Ca2AgSi3 (Fmmm): theory against experiment

Volume. In the lab it is 21.55 Å³/atom (diffraction). Calculations give 21.7 Å³/atom with GGA-PBE and 21.47 Å³/atom with r²SCAN.